Simulation summary

Task: estimate the DSH+SOC result for WYN$_{3}$ [R3c, rhombohedral] (P = 5 GPa).
Answer: theoretical bandgap 2.28 eV

Q: What does MACE-MPA-0 (machine-learned potential) give for ordered Ba$_{0.5}$Sr$_{0.5}$Li$_{2}$ [Immm, orthorhombic]?
A: The atomic volume is 35.7 Å^3/atom.

Task: estimate the HSE06 result for Hf2V3Pt [R-3m] (-0.75% uniaxial strain along [0001]) (remark: without LO-TO splitting).
Answer: highest optical phonon frequency at Γ 327 1/cm

Q: What does SCAN+rVV10 give for HgLaSbO [P4/nmm, tetragonal] (in the unit cell of LaHgAsO)?
A: The electronic density of states near the Fermi level (within about 0.2 eV) is 0.064 states/eV per atom.

Q: What does SevenNet-0 (machine-learned potential) give for MgBa$_{3}$N$_{2}$O [P4/mmm, tetragonal]?
A: The B$_{0}$ is 54 GPa.

Q: What does LDA give for CdAsS2Br [C2/m]?
A: The wavenumber of the lowest-lying optical phonon at the Brillouin zone centre (negative if imaginary) is 11.45 1/cm.

Q: What does PBEsol give for Al3InP2Sb2 [Cm]?
A: The longitudinal wave velocity of the polycrystalline aggregate is 5.134 km/s, the polycrystalline shear wave velocity is 2.835 km/s and the Debye temperature from elastic constants is 319.2 K.

Q: What does HSE06 give for ZnSiPSb [I212121]?
A: The atomic volume is 23.1 Å^3/atom.

Q: What does r²SCAN give for Pt$_{8}$B$_{3}$C [P4/mmm, tetragonal]?
A: The D$_{calc}$ is 17.17 g/cc, the mean nearest-neighbor separation is 2.325 angstrom, the unit-cell edge length a is 5.367 angstrom, the unit-cell edge length c is 5.388 angstrom and the mean bond length between the Pt site and its 15 nearest neighbours is 2.961 angstrom.

Q: What does r²SCAN give for zircon-type lutetium phosphate [I4$_{1}$/amd, tetragonal]?
A: The formation enthalpy is -3.31 eV/atom.
In experiments on LuPO4 (I41/amd), the formation enthalpy is -1956 kJ/mol (powder, 298.15 K, oxide-melt solution calorimetry).

Q: What does N12 give for In$_{2}$AuCuTe$_{4}$ [I$\bar{4}$, tetragonal]?
A: The formation enthalpy is -0.20 eV/atom.

Q: What does HISS give for SnLa$_{6}$SiC$_{2}$ [Fm$\bar{3}$m, cubic]?
A: The B$_{0}$ is 70 GPa.

Q: What does LDA give for TiPdNiGa [F-43m]?
A: The atomic volume is 13.2 Å^3/atom.

Q: What does LDA give for Ti$_{2}$CN [P$\bar{3}$m1, trigonal]?
A: The formation enthalpy is -1.56 eV/atom.

Task: estimate the r²SCAN result for ScBr$_{2}$I [P6$_{3}$/mmc, hexagonal] (in the unit cell of TlBr$_{2}$I).
Answer: wavenumber of the lowest-lying optical phonon at the Brillouin zone centre (negative if imaginary) -140.4 1/cm

Task: estimate the PBEsol result for PtRuO$_{4}$ [Cmmm, orthorhombic] (ε$_{biax}$ = +1.2% in the (001) plane).
Answer: wavenumber of the lowest-lying optical phonon at the Brillouin zone centre (negative if imaginary) 103.7 1/cm

Task: estimate the HISS result for AuYSTe [R$\bar{3}$m, rhombohedral].
Answer: theoretical bandgap 0.82 eV

Task: estimate the HSE06 result for ZnLuAg [P$\bar{6}$2m, hexagonal].
Answer: theoretical bandgap 0.00 eV

Q: What does r²SCAN give for IrRuMoO$_{6}$ [P3m1, trigonal] (ε$_{biax}$ = +0.5% in the (0001) plane)?
A: The unit-cell edge length a is 3.498 angstrom, the unit-cell edge length c is 8.275 angstrom, the D$_{calc}$ is 9.189 g/cc, the mean nearest-neighbor separation is 2.074 angstrom, the smallest first-neighbour distance of oxygen is 2.034 angstrom and the maximum distance from O to its first-shell neighbors is 2.473 angstrom.

Task: estimate the LDA result for SnMnRb$_{2}$S$_{4}$ [I$\bar{4}$2m, tetragonal].
Answer: maximum atom-resolved spin moment 4.658 μB

Task: estimate the r²SCAN result for Co$_{4}$Ag$_{3}$Si$_{4}$ [I$\bar{4}$3m, cubic].
Answer: electronic density of states near the Fermi level (within about 0.4 eV) 0.496 states/eV per atom

Q: What does LDA give for BaCu2Ga2 [I4/mmm] (remark: doubtful: it includes the strain energy of another functional's geometry)?
A: The formation enthalpy is -0.18 eV/atom.

Q: What does r²SCAN give for ordered ZnTe$_{0.2}$Se$_{0.8}$ [Immm, orthorhombic]?
A: The atomic volume is 19.8 Å^3/atom.

Task: estimate the PBEsol+SOC result for AgNi$_{2}$Ru [R$\bar{3}$m, rhombohedral] (in the unit cell of CoNi$_{2}$Ag).
Answer: electronic density of states near the Fermi level (within about 0.2 eV) 1.123 states/eV per atom

Task: estimate the HSE06 result for chalcopyrite-type zinc silicon phosphide (uniaxial [100] strain of +0.8%).
Answer: atomic volume 19.1 Å^3/atom

Q: What does r²SCAN give for AcLaLi$_{4}$K$_{2}$As$_{4}$ [C2/m, monoclinic]?
A: The one-third of the trace of the high-frequency dielectric tensor is 7.719 and the directionally averaged long-wavelength refractive index is 2.778.

Q: What does HSE06 give for Ru$_{3}$Ta$_{5}$ [Cmmm, orthorhombic]?
A: The formation enthalpy is -0.47 eV/atom.

Q: What does r2SCAN+rVV10 give for LiInTe2 [P-3m1] (-0.75% uniaxial strain along [11-20])?
A: The E(ε) − E(0) is 0.274 meV atom⁻¹ and the tension-positive uniaxial stress is -0.444 GPa.

Q: What does r²SCAN give for Zn$_{3}$HgSe$_{2}$Te$_{2}$ [Pm, monoclinic]?
A: The formation enthalpy is -0.55 eV/atom.

Q: What does MS-PBEl give for CuIn$_{7}$Au$_{4}$ [P$\bar{4}$3m, cubic]?
A: The atomic volume is 22.5 Å^3/atom.

Task: estimate the HSE06 result for MoHfZr [P3m1, trigonal].
Answer: atomic volume 19.7 Å^3/atom

Q: What does HSE12s+SOC give for PtPd$_{4}$La [Cmmm, orthorhombic]?
A: The atomic volume is 18.4 Å^3/atom.